Calculated properties

[DFT-PBEsol] copper tantalum sulfide CuTaS3 (space group Pnma), +2% biaxial strain in the (001) plane: mean atomic volume = 19.5 A^3/atom; vs measured: unstrained CuTaS3 (Pnma): volume = 19.80 Å³/atom (diffraction)
[PET-OMat-S (machine-learned potential)] zirconium molybdenum nitride ZrMoN2 (space group P-6m2), at 5 GPa: mean atomic volume = 10.7 A^3/atom
[DFT-PBE] purple gold (AuAl2): mean atomic volume = 18.6 A^3/atom; vs measured: volume = 18.00 Å³/atom (diffraction)
[DFT-r2SCAN] calcium zinc oxide Ca3ZnO4 (space group P-6m2): mean atomic volume = 15.3 A^3/atom
[PET-OMAD-S (machine-learned potential)] TaNbCN (space group R3m): mean atomic volume = 10.8 A^3/atom
[MACE-MPA-0 (machine-learned potential)] barium lead titanium oxide BaPbTi2O6 (space group Amm2): mean atomic volume = 13.3 A^3/atom
[SevenNet-0 (machine-learned potential)] CeZrNi4 intermetallic (space group F-43m), +2% uniaxial strain along [111]: mean atomic volume = 14.8 A^3/atom
[PET-OMat-S (machine-learned potential)] lithium bismuth oxide Li5BiO (space group F-43m): mean atomic volume = 17.7 A^3/atom
[EAM (force field)] hexagonal Mg2Ni (space group P6222), +2.4% biaxial strain in the (10-10) plane: mean atomic volume = 19.6 A^3/atom; vs measured: unstrained Mg2Ni (P6222): volume = 17.17 Å³/atom (diffraction)
[CHGNet 0.3.0 (machine-learned potential)] HgCdSTe (space group R3m), at 2 GPa: mean atomic volume = 29.6 A^3/atom
[BLYP] cobalt nickel silicide CoNi3Si4 (space group R3): mean atomic volume = 11.9 A^3/atom
[PET-OMat-S (machine-learned potential)] sodium bismuth disulfide (space group I4_1/amd): mean atomic volume = 24.0 A^3/atom